Simulation summary

PET-OMAD-S (machine-learned potential) predicts that YScAlN$_{3}$ [P3m1] (under uniaxial strain of -1.2% in the [1$\bar{1}$00] direction) has a lowest optical-branch frequency at the BZ center (negative for an imaginary mode) of 139.8 cm-1.
MACE-MPA-0 (machine-learned potential) predicts that TaNi$_{3}$Cu$_{3}$Ga [Pmmm] has a lowest optical-branch frequency at the BZ center (negative for an imaginary mode) of 96.83 cm-1.
PBE predicts that nordenskiöldine (CaB$_{2}$SnO$_{6}$) has a lowest optical-branch frequency at the BZ center (negative for an imaginary mode) of 164.2 cm-1, a relative permittivity ε$_{r}$ (electronic contribution, averaged over directions) of 3.295, a mean long-wavelength refractive index of 1.815 and a Δn (n$_{e}$ − n$_{o}$) of -0.153. Experiment gives it a refractive index of 1.778 (at 589 nm, in the basal plane, mineral optical data) and a size of the birefringence of 0.118 (nordenskioldine).
r²SCAN gives LiZnPS4 [I-4] (at 1 GPa) a lowest optical-branch frequency at the BZ center (negative for an imaginary mode) of 87.65 cm-1, a relative permittivity ε$_{r}$ (electronic contribution, averaged over directions) of 4.613, a mean long-wavelength refractive index of 2.148 and a Δn (n$_{e}$ − n$_{o}$) of 0.011.